Calculated properties

Task: estimate the r2SCAN result for Bi(Ge) in Ba2Ga3Al4Ge (space group P-4m2) (1 of 4 replaced).
Answer: DOS within ~0.4 eV of EF 0.239 states/eV per atom

Q: What does mBEEF give for Nb3CAs (space group Cmcm) (remark: doubtful: it includes the strain energy of another functional's geometry)?
A: The formation enthalpy is -0.64 eV/atom.

Q: What does N12 give for the (001) surface of GeSi2 (space group Pmna) (11.0 Å film, hydrogen-capped)?
A: The E_vac − E_VBM is 4.46 eV.

Task: estimate the PET-OMat-S (machine-learned potential) result for Pb(Cu) (site 1 of 2) in Cu3AsS4 (space group Pmn21) (1 of 12 replaced).
Answer: energy of substitution 0.65 eV

Task: estimate the HSE06 result for a (1 0 0) slab of Pd2Au2Ag3 (space group C2/m) (8.8-Å-thick slab) (remark: doubtful).
Answer: WF 4.43 eV

Task: estimate the r2SCAN result for Au(Sn) in Cu3Sn (space group P63/mmc) (1 of 6 replaced).
Answer: cell length a 5.461 angstrom, unit-cell parameter c 4.293 angstrom, average distance from the impurity site to the 12 nearest atoms 2.699 angstrom and change in average atomic volume -1.291 %

Task: estimate the PET-OMat-S (machine-learned potential) result for neutral V(Cu) in BaCu2GeS4 (space group P3121) (24-atom simulation cell, with respect to the elemental phases).
Answer: defect formation enthalpy ΔHf 0.53 eV

In experiments on Pb2SiO4 (phase not stated), the formation enthalpy is -1363.1 kJ/mol (298 K).
Task: estimate the SCAN+rVV10 result for Pb2SiO4 (space group Pnma) (remark: doubtful: it includes the strain energy of another functional's geometry).
Answer: formation enthalpy -2.05 eV/atom

Task: estimate the AM05 result for Sb(Te) in stannite-type Cu2ZnSiTe4 (1 of 16 replaced) (remark: doubtful: it includes the strain energy of another functional's geometry).
Answer: energy of substitution 0.72 eV

Task: estimate the r2SCAN result for the (101) surface of VRu3Ge2 (space group P4/mmm) (5.7 Å film).
Answer: net spin moment 0.00 μ_B/atom

Task: estimate the HISS result for a (0 0 1) slab of ZrAuAl2 (space group Cmcm) (13.4-Å-thick slab).
Answer: DOS within ~0.2 eV of EF 0.543 states/eV per atom

Task: estimate the r2SCAN result for a (11-20) slab of Mg4IrPdIn2 (space group P-6m2) (11.5-Å-thick slab).
Answer: WF 4.23 eV

Experiment gives USb (Fm-3m) an ordered moment of 2.85 μB (for U).
Task: estimate the r2SCAN result for NaCl-type uranium monoantimonide.
Answer: DOS within ~0.4 eV of EF 1.108 states/eV per atom, degree of spin polarisation around EF 84.72 % and largest atomic spin magnetic moment 2.691 Bohr magnetons

Task: estimate the HSE06 result for a (1 0 0) slab of BaCaCdAs2 (space group Cmc21) (4.4-Å-thick slab).
Answer: calculated smallest valence-to-conduction band gap at the same k-point 1.220 eV

Q: What does optB88-vdW give for TaHf2S4TeSe (space group Cm)?
A: The DOS within ~0.4 eV of EF is 0.499 states/eV per atom and the mixing energy relative to TaHf2S4Se2 and TaHf2S4Te2 in the Cm structure is 0.362 meV atom⁻¹.

Task: estimate the SG4 result for a (1 1 0) slab of α-zirconium monosilicide (8.3-Å-thick slab) (remark: doubtful: it includes the strain energy of another functional's geometry).
Answer: surface energy per unit area 2.15 J m-2

Q: What does WC give for neutral Ni(Ru) (next to 9 Al, 1 Ni and 4 Ru) in Ru2NiAgAl6 (space group Amm2) (30-atom simulation cell)?
A: The DOS within ~0.4 eV of EF is 0.299 states/eV per atom.

Task: estimate the MACE-MPA-0 (machine-learned potential) result for Bi(Nb) in niobium tetratelluride (space group C2/c) (1 of 6 replaced).
Answer: energy of substitution 2.59 eV

Task: estimate the HSE06 result for Ag(Pd) in Ca2PdCuP2 (space group P-6m2) (1 of 4 replaced) (remark: doubtful: it includes the strain energy of another functional's geometry).
Answer: energy of substitution 1.05 eV

Task: estimate the HSE06 result for a (1 1 0) slab of Ti2Nb2CN3 (space group P4/mmm) (8.6-Å-thick slab).
Answer: WF 2.99 eV

Task: estimate the r²SCAN+rVV10 result for a neutral Cr-on-Zn antisite in CrCo2Zn2 (space group I4/mmm) (25-atom cell, from the pure elements) (remark: doubtful: the cells may be in different spin or electronic states, so their differences needn't come from the stated change).
Answer: defect formation enthalpy ΔHf 0.44 eV

Q: What does HSE06 give for a (1 0 0) slab of PtAg2 (space group P2/m) (13.8-Å-thick slab)?
A: The calculated bandgap energy is 0.00 eV.

Task: estimate the HSE06 result for a (1 0 0) slab of In3Ga2As5 (space group C2) (14.0-Å-thick slab).
Answer: EA 3.34 eV

Task: estimate the r2SCAN result for a neutral Cu vacancy in HfTiNi2Cu2Ga2 (space group P-4m2) (32-atom cell).
Answer: maximum host-atom displacement 0.217 angstrom

Q: What does HISS give for a (0 1 0) slab of SnSiGe2 (space group Pmc21) (d_slab = 14.2 Å, hydrogen termination)?
A: The EA is 3.56 eV.

Q: What does PBEsol+SOC give for Rb2NiCl5 (space group I4mm)?
A: The largest atomic spin magnetic moment is 0.651 Bohr magnetons and the maximum absolute local orbital moment is 0.091 Bohr magnetons.

Q: What does r²SCAN+D3(BJ) give for ScBi4SbTe9 (space group Cm)?
A: The cell length a is 21.06 angstrom, the b is 4.316 angstrom and the unit-cell parameter c is 14.49 angstrom.

Task: estimate the r2SCAN result for a (0 1 0) slab of YZr5N6 (space group C2/m) (9.7-Å-thick slab).
Answer: DOS within ~0.2 eV of EF 0.340 states/eV per atom

Q: What does PBEsol give for As(Se) (next to 1 Mo and 2 Ti) in a sheet of TiMoSe4 (4.17% As-doped)?
A: The DOS within ~0.4 eV of EF is 0.600 states/eV per atom.

Task: estimate the PBEsol result for a (11-20) slab of Eu2O2S (space group P-3m1) (5.8-Å-thick slab).
Answer: DOS within ~0.2 eV of EF 1.779 states/eV per atom and degree of spin polarisation around EF 100 %

Q: What does r2SCAN give for Ta4Mn (space group I4/m)?
A: The cell length a is 7.272 angstrom, the unit-cell parameter c is 3.131 angstrom, the ρ is 15.62 g/cc, the mean NN distance is 2.683 angstrom and the minimum nearest-neighbour distance is 2.683 angstrom.

Task: estimate the HSE06 result for Al3InO6 (space group C2/m).
Answer: average bond length from Al to its 5 closest atoms 1.892 angstrom and average bond length from In to its 5 closest atoms 2.171 angstrom